First-principles data

triclinic BaBiBS<sub>4</sub> (P-1), zinc at the boron position, 1 out of 6; r2SCAN+rVV10; calculated largest eigenvalue gap in the neighborhood of the Fermi level: 1.912 eV; calculated energy of the lowest unoccupied state relative to the highest occupied state: 0.000 eV; vs experimental value: undoped BaBiBS4 (C2/m): band gap = 2.34 eV (experimental value quoted from Geng et al.)
KMgCuS2 (P2/c), neutral Mg vacancy, 40-atom cell; RS-DDH (remark: doubtful: a hybrid seldom loses a moment, so this one has probably kept a false state from its start); calculated largest eigenvalue gap in the neighborhood of the Fermi level: 2.659 eV; calculated energy of the lowest unoccupied state relative to the highest occupied state: 1.249 eV; net spin magnetisation per cell: 0.000 Bohr magnetons; maximum site-projected spin moment: 0.411 Bohr magnetons